Computed values

Crystal; Symmetry; Functional; Volume [Å³/atom]; experiment
Au₂O₃ (auric oxide); Fdd2; r²SCAN; 13.2; volume = 12.95 Å³/atom (diffraction)
MgRh₄Ir₄; P3̄m1; r²SCAN; 14.1; -